Computed values

DFT-PBEsol predicts that In2GaN2As in P3m1, no. 156 (lattice fixed to that of In2AlN2As) has a theoretical bandgap energy of 0.00 eV.
HISS predicts that FeCoNi2 in P4/mmm, no. 123 ((001) biaxial strain, ε = +1%) (remark: doubtful: it relaxed to a cell whose proportions differ from the given one's by over 8%) has a theoretical bandgap energy of 0.00 eV.
DFT-HSE06 gives Cd2CuInSe4 in Cm a theoretical bandgap energy of 0.72 eV. In experiments on Cd2CuInSe4 (alloy, F-43m), the band gap is 1.05 eV.
PBEsol+DMFT gives BaRuRhP2 in I-4m2, no. 119 a theoretical bandgap energy of 0.00 eV.
DFT-r2SCAN gives ruthenium dinitride (RuN2) in Pnnm, no. 58 (uniaxial strain ∥ [001]: +1.5%) a theoretical bandgap energy of 0.00 eV.
SOGGA11 predicts that corundum-type vanadium sesquioxide (uniaxial strain ∥ [0001]: +1.6%) has a theoretical bandgap energy of 0.00 eV. Experiment gives unstrained V2O3 (C2/c) a band gap of 0.6 eV (at an unstated temperature).
HISS gives Hf6C2O in P-31m a theoretical bandgap energy of 0.00 eV.
LDA+U gives zinc silicon nitride (ZnSiN2) in P3m1, no. 156 (uniaxial strain ∥ [11-20]: +0.75%) a theoretical bandgap energy of 1.04 eV.